formula, space group, case, method, remark, volume [A^3/atom], observed
CaBiAsO6, P312, -, DFT-PBEsol, -, 13.2, -
As, R-3m, -, r2SCAN+D3(BJ), -, 23.6, As (Cmce): volume = 22.43 Å³/atom (diffraction)
CeLi2In, P4/mmm, "P4/mmm-type order, 67% pairs of dissimilar atoms", PET-OMat-S (machine-learned potential), -, 22.2, -
TaNbMn2Cr2, Imm2, -, PET-OMat-S (machine-learned potential), -, 13.6, -
In3GaN3Sb, P3m1, +1.5% axial strain in the [0001] direction, rev-vdW-DF2, -, 18.8, -
Zr4CrS4, I4/m, -, optPBE-vdW, -, 19.2, -
layered LiCrO2, -, -1.6% axial strain in the [0001] direction, DFT-PBEsol, not the ground state, 8.6, unstrained LiCrO2 (R-3m): volume = 8.76 Å³/atom (diffraction)
Nb3VMoC5, Cm, -, DFT-HSE06, -, 10.4, -
VIr4Ni3, I4/mmm, -, DFT-r2SCAN, -, 12.7, -
Pt7Ni, Fm-3m, spins ferromagnetic, AM05, -, 14.4, -
Sc4Sb2BiP, P-3m1, -, HISS, -, 24.0, -
Ga2Al2NAs3, P3m1, -, MACE-MPA-0 (machine-learned potential), -, 20.0, -
La6InSe8, Fm-3m, -, DFT-PBEsol, -, 28.9, -
Ni5GaP, P4/mmm, (100) plane strained biaxially by +1%, PET-OMAD-S (machine-learned potential), -, 11.3, -
TaPtSe4, P-3m1, -, r2SCAN+D3(BJ), -, 22.2, -
SnPtSSe3, Cm, -, r2SCAN+D3(BJ), -, 23.0, -
Ti4CuNi, P4/mmm, -, DFT-PBEsol, -, 14.5, -
WPt2Cd, P4/mmm, -, DFT-PBEsol, -, 15.9, -
ZnSiO3, R32, (0001) plane strained biaxially by -1.5%, DFT-PBEsol, -, 8.7, unstrained ZnSiO3 (C2/c): volume = 11.05 Å³/atom (diffraction)
Ti3V3MoMn, R-3, -, DFT-PBEsol, -, 14.2, -
Sr3NiAs2O9, P-3m1, -, MACE-MPA-0 (machine-learned potential), -, 11.9, -
PdPtLiZn, I4/mmm, -, DFT-HSE06, -, 13.5, -
LuScCu2O2Se2, P4mm, -1.5% uniaxial strain along [110], DFT-r2SCAN, -, 15.3, -
Mg4ZnSeTe4, Cm, -, PET-MAD-S 1.6 (machine-learned potential), -, 31.1, -